1. LiSn2As2 (#166): r²SCAN+rVV10 formation energy -0.31 eV atom⁻¹
2. LaCuSnH (#164): DFT (r2SCAN) formation energy -0.59 eV atom⁻¹
3. Ba2As (#166): r²SCAN+rVV10 formation energy -1.08 eV atom⁻¹
4. SrSbBr2F5 (#2): r²SCAN+rVV10 formation energy -2.49 eV atom⁻¹
5. RbAuBr4 (P21/c): r²SCAN+rVV10 formation energy -0.85 eV atom⁻¹; vs lab value: formation enthalpy = -497.5 kJ/mol (isoperibol solution calorimetry)
6. Ca2H2Br (#164): r²SCAN+rVV10 formation energy -1.14 eV atom⁻¹
7. AlSbI5 (#5): r²SCAN+D4 formation energy -0.55 eV atom⁻¹
8. Na2LiBP2 (#14): r²SCAN+rVV10 formation energy -0.50 eV atom⁻¹
9. CsCo2P2 (#139): DFT (r2SCAN) formation energy -0.57 eV atom⁻¹
10. CaAgSn (Pnma): DFT (r2SCAN) formation energy -0.54 eV atom⁻¹
11. NaLi2AgSe2 (#72): hybrid DFT (HSE06) formation energy -1.04 eV atom⁻¹
12. Li7Pb5 (#123): DFT (r2SCAN) formation energy -0.33 eV atom⁻¹
13. LaInOI2 (#129): rev-vdW-DF2 formation energy -1.90 eV atom⁻¹
14. NaLiTiS3 (#8): r²SCAN+rVV10 formation energy -1.50 eV atom⁻¹
15. Li5Al6H2F2 (#164): r²SCAN+rVV10 formation energy -0.97 eV atom⁻¹
16. La3Sn2Ge3 (#63): r²SCAN+rVV10 formation energy -0.81 eV atom⁻¹
17. PbGeSe2 (#166): r²SCAN+rVV10 formation energy -0.39 eV atom⁻¹
18. YBeB (#187): DFT (r2SCAN) formation energy -0.25 eV atom⁻¹
19. ZnAs2 (I41/amd): r²SCAN+rVV10 formation energy -0.12 eV atom⁻¹; vs lab value: ZnAs2 (P21/c): formation enthalpy = -10 kcal/mol (298 K)
20. PdAs2O6 (P-31m): DFT (r2SCAN) formation energy -1.09 eV atom⁻¹
21. tetragonal zinc orthotitanate: DFT (r2SCAN) formation energy -2.36 eV atom⁻¹; vs lab value: formation enthalpy = -1649.8 kJ/mol, or -2.4427 eV/atom (tetragonal, 298 K)
22. Be(OH)F (#19): r²SCAN+rVV10 formation energy -2.50 eV atom⁻¹
23. TlPbSF (#160): r²SCAN+rVV10 formation energy -1.25 eV atom⁻¹
24. Li4HfTiN4 (#10): DFT (r2SCAN) formation energy -1.28 eV atom⁻¹